Simulation summary

Task: estimate the PET-OMat-S+D3(BJ) (machine-learned potential) result for a neutral Na-on-Sb antisite in NaAg2SbS4 in I-42m (32-atom cell, from the pure elements) (remark: doubtful: it relaxed to a cell whose proportions differ from the given one's by over 8%).
Answer: ΔEf 2.68 eV

Q: What does revPBE+D3(BJ) give for Mg incorporated on the Ga sublattice in ordered In0.75Ga0.25N in P3m1 (1 in every 4 substituted) (remark: doubtful: it includes the strain energy of another functional's geometry)?
A: The ΔE_sub is 0.37 eV.

Task: estimate the DFT (PBEsol) result for the (110) surface of TiMoSi4 in F222 (8.2 Å film) (remark: doubtful: it includes the strain energy of another functional's geometry).
Answer: γ_surf 2.67 J/m²

Q: What does HSE06@PBE give for the (010) Cs2HfS3 surface in P2_1/m (3.9 Å thin film)?
A: The calculated smallest valence-to-conduction band gap at the same k-point is 3.680 eV.

Q: What does r2SCAN+D3(BJ)+SOC give for a two-dimensional crystal of Sb6SSe4Te4 in Cm (layer count 1) (remark: doubtful: it includes the strain energy of another functional's geometry)?
A: The formation energy per atom is -0.15 eV/atom.

Task: estimate the HSE06 hybrid DFT result for a two-dimensional crystal of GeP.
Answer: electron affinity (EA) 3.74 eV

Q: What does LAK give for BaSrSnTiO6 in Pmm2?
A: The calculated E_gap is 3.26 eV.

Q: What does r2SCAN+D4 give for Au3MgZn2 in P-3m1?
A: The D(E) averaged from about 0.4 eV below to about 0.4 eV above EF is 0.227 states/eV per atom.

Q: What does DFT-LDA give for the (100) surface of CdAl2 in Immm (13.0 Å film)?
A: The work function φ is 4.24 eV.

Q: What does SevenNet-0 (machine-learned potential) give for Na3LiH8O4Cl4 in C2/m?
A: The compression modulus is 20 GPa.

Q: What does DFT (PBE) give for the (110) CuBS2 surface in I-42d (5.3 Å thin film)?
A: The electron affinity (EA) is 4.48 eV.

Q: What does DFT-LDA give for β-ZrNCl?
A: The average electron effective mass is 0.86 mₑ.

Task: estimate the HSE06 hybrid DFT result for the (001) In2WO6 surface in P4_2/mnm (14.5 Å thin film).
Answer: electron affinity (EA) 2.95 eV

Task: estimate the DFT (PBE) result for TiVSi4 in Pm.
Answer: volume per atom 13.7 Å3/atom

Q: What does PET-MAD-S 1.6 (machine-learned potential) give for a two-dimensional crystal of GeBiSbTe4 in R3m (layer count 1) (remark: doubtful: it includes the strain energy of another functional's geometry)?
A: The formation energy per atom is -0.13 eV/atom.

Task: estimate the DFT (PBE) result for zinc-blende AlP in F-43m.
Answer: unit cell dimension a 5.511 Å, volumetric mass density 2.299 g/cc, mean nearest-neighbor separation 2.387 Å and mean nearest-neighbour (NN) distance of phosphorus for a coordination number of 4 2.387 Å
Experiment gives it a = 5.451 Å (cubic) and a density of 2.4 g/cm³ (cubic, 300 K).

Q: What does DFT (PBEsol) give for the (11-20) rhombohedral GeTe surface (4.2 Å thin film) (remark: doubtful: it includes the strain energy of another functional's geometry)?
A: The γ_surf is 0.35 J/m².

Q: What does DFT (PBE) give for the (110) W2Cr5 surface in C2/m (8.0 Å thin film) (remark: doubtful: it includes the strain energy of another functional's geometry)?
A: The γ_surf is 3.45 J/m².

Q: What does r2SCAN meta-GGA give for the (11-20) ordered PbS0.6Se0.4 surface in R-3m (4.2 Å thin film)?
A: The ionization potential (IP) is 4.95 eV.

Task: estimate the DFT (PBEsol) result for Ta2VC3 in C2/c.
Answer: volume per atom 10.3 Å3/atom

Task: estimate the PET-OMAD-S (machine-learned potential) result for Sn incorporated on the Al sublattice in NaAlSi in P4/nmm (1 in every 8 substituted).
Answer: ΔE_sub 0.90 eV

Q: What does LAK give for a neutral vacancy on the Sc sublattice in O3-NaScO2 (periodic cell with 28 atoms)?
A: The calculated max. energy gap near EF is 4.776 eV and the calculated electronic gap between occupied and empty levels is 0.000 eV.

Task: estimate the DFT (PBE) result for the (10-10) 4H-SiC surface (10.7 Å slab, dangling bonds saturated with H).
Answer: ionization potential (IP) 4.99 eV

Task: estimate the PW91+SOC result for the (0001) surface of Te in P3121 (6.0 Å film) (remark: doubtful: it includes the strain energy of another functional's geometry).
Answer: γ_surf 0.22 J/m²

Q: What does DFT (PBE) give for the (010) Ti2AlSi3 surface in Amm2 (7.2 Å thin film)?
A: The D(E) averaged from about 0.2 eV below to about 0.2 eV above EF is 0.612 states/eV per atom.

Q: What does r2SCAN+rVV10 give for a two-dimensional crystal of β-GaS (layer count 1)?
A: The calculated E_gap is 2.85 eV.
In experiments on GaS (hexagonal layered, P63/mmc), the optical gap is 3.02 eV (few layers, film, 2 layers, UV-visible absorption spectroscopy).

Q: What does DFT (PBE) give for Al8P4SbAs3 in R3m?
A: The hole eff. mass (directional harmonic avg.) is 0.266 mₑ.

Q: What does B3LYP give for Na2AgCuI4 in P-42m (remark: doubtful: it includes the strain energy of another functional's geometry)?
A: The E_mix (ref. Na3CuI4 and Ag3CuI4, both P-43m) is 1.893 meV per atom.

Q: What does DFT-LDA give for the (11-20) surface of Pb2TeS in R-3m (8.7 Å film)?
A: The ionization potential (IP) is 4.88 eV.

Q: What does DFT (PBE) give for La2YScO6 in Pm?
A: The direction-averaged optical dielectric constant is 4.126 and the static refractive index n(0) averaged over directions is 2.031.

Task: estimate the HSE06 hybrid DFT result for the (11-20) HfZr2S6 surface in P-3m1 (7.0 Å thin film).
Answer: ionization potential (IP) 6.34 eV

Task: estimate the SCAN result for Bi incorporated on the Se sublattice in ordered MgTe0.25Se0.75 in P-43m (1 in every 12 substituted).
Answer: net magnetic moment of the simulation cell (spin only) 1 μ_B and largest local spin magnetic moment μ_spin 0.287 μ_B